With GGA-PBE, we obtain for LaCo₂Ga₂ (P4/nmm) an atomic volume of 17.4 Å³ per atom.
Calculations on Ti₄PdPt₃Sn₄ (P-43m) with PET-MAD-S 1.6 (machine-learned potential) yield an atomic volume of 19.7 Å³ per atom.
Calculations on WMn (Cmm2) with GGA-PBEsol yield an atomic volume of 13.4 Å³ per atom.
Calculations on KAl2Ga (F-43m) with SCAN yield an atomic volume of 21.8 Å³ per atom.
With PET-OMAD-S (machine-learned potential), we obtain for C5Si7 (P3m1) (at 6 GPa) an atomic volume of 11.2 Å³ per atom.
Calculations on ordered In₀.₅Ga₀.₅N (P3m1) (P3m1 atomic arrangement with 50% mixed pairs) with GGA-PBEsol yield an atomic volume of 13.4 Å³ per atom.
With GGA-PBE, we obtain for TaW₅N₆ (Pm) an atomic volume of 10.5 Å³ per atom.
With r²SCAN, we obtain for WNbCSi (R3m) an atomic volume of 13.6 Å³ per atom.
Calculations on ordered In₀.₇₅Ga₀.₂₅Te₀.₇₅Se₀.₂₅ (Immm) (under uniaxial strain of +1.6% in the [100] direction) with r²SCAN yield an atomic volume of 28.2 Å³ per atom.
Calculations on ordered Mg₀.₅Zn₀.₅S₀.₅Se₀.₅ (P3m1) with GGA-PBEsol yield an atomic volume of 22.5 Å³ per atom.
With GFN1-xTB (tight binding), we obtain for ordered W₀.₅Mo₀.₅S₂ (P-6m2) (under biaxial strain of +2% in the (0001) plane) (remark: doubtful: it relaxed to a cell whose proportions differ from the given one's by over 8%) an atomic volume of 17.9 Å³ per atom.
With r2SCAN+D3(BJ), we obtain for ordered Cd₀.₅Zn₀.₅O (P3m1) an atomic volume of 13.9 Å³ per atom.
Calculations on WVS₂Se₂ (P3m1) (under biaxial strain of +2% in the (0001) plane) with PBE+D3(BJ) yield an atomic volume of 18.8 Å³ per atom.
With GGA-PBEsol, we obtain for ordered Zr₀.₂₅Ti₀.₇₅O₂ (Cm) (under uniaxial strain of +1% in the [100] direction) an atomic volume of 12.1 Å³ per atom.
With GGA-PBE, we obtain for VWO₅ (I4mm) (P = 6 GPa) an atomic volume of 16.2 Å³ per atom.
Calculations on ZnSnPAs (I2₁2₁2₁) (under biaxial strain of -1% in the (001) plane) with GGA-PBE yield an atomic volume of 24.5 Å³ per atom.
In experiments on Tl2Ba2CuO6 (Cmce), the volume is 15.87 Å³/atom (diffraction). With GGA-PBE, we obtain for Tl₂Ba₂CuO₆ (I4/mmm) an atomic volume of 16.5 Å³ per atom.
With SevenNet-0 (machine-learned potential), we obtain for ordered Ga₁.₅Al₀.₅O₃ (Cm) an atomic volume of 10.6 Å³ per atom.
Calculations on Pd₅PbSn (R3m) with GGA-PBE yield an atomic volume of 18.4 Å³ per atom.
Experimentally, unstrained SiO2 (C2221) has a volume of 15.08 Å³/atom (diffraction). Calculations on orthorhombic tridymite (SiO₂) (C222₁) (under biaxial strain of -2% in the (001) plane) with PET-MAD-S 1.6 (machine-learned potential) yield an atomic volume of 14.3 Å³ per atom.
When unstrained K2CaC2O6 (R-3m) is measured, the volume is 13.76 Å³/atom (diffraction). Calculations on K₂CaC₂O₆ (R-3m) (under uniaxial strain of +4.5% in the [1-100] direction) with GGA-PBEsol yield an atomic volume of 13.9 Å³ per atom.
With SevenNet-l3i5 (machine-learned potential), we obtain for AuCu₅Sn₆ (C2/m) (under uniaxial strain of +0.5% in the [100] direction) an atomic volume of 20.1 Å³ per atom.
Calculations on SbFeO₃ (R3c) with GGA-PBE yield an atomic volume of 13.4 Å³ per atom.
With DFT-LDA, we obtain for CuSbF2I2 (P4mm) an atomic volume of 21.7 Å³ per atom.
Calculations on LaGdV2O6 (P4/mmm) (at 4 GPa) with r²SCAN (remark: not the ground state; doubtful) yield an atomic volume of 11.4 Å³ per atom.
With r²SCAN, we obtain for Hf₃Si₅C₄Ge₄ (P3m1) (P = 5 GPa) an atomic volume of 16.5 Å³ per atom.
With PET-OMat-S+D3(BJ) (machine-learned potential), we obtain for ordered Ca₃AsCl₁.₅Br₁.₅ (Pmmm) (under biaxial strain of -4.5% in the (001) plane) an atomic volume of 25.6 Å³ per atom.
Experiment gives LiAg2In (Fm-3m) a volume of 17.72 Å³/atom (diffraction). Calculations on Heusler LiAg2In (Fm-3m) with rSCAN yield an atomic volume of 17.8 Å³ per atom.
With DFT-LDA, we obtain for ordered Cd₀.₅Zn₀.₅S₀.₅Se₀.₅ (P3m1) (under uniaxial strain of -0.8% in the [0001] direction) an atomic volume of 22.8 Å³ per atom.
With DFT-LDA, we obtain for ordered HgS₀.₅Se₀.₅ (Cm) (under biaxial strain of -1.2% in the (001) plane) an atomic volume of 26.2 Å³ per atom.
With GGA-PBEsol, we obtain for GeSn5N8 (R-3m) an atomic volume of 12.7 Å³ per atom.
In experiments on unstrained RuO2 (P42/mnm), the volume is 10.45 Å³/atom (diffraction). Calculations on rutile-type RuO₂ (under biaxial strain of -2.4% in the (001) plane) with r²SCAN yield an atomic volume of 10.1 Å³ per atom.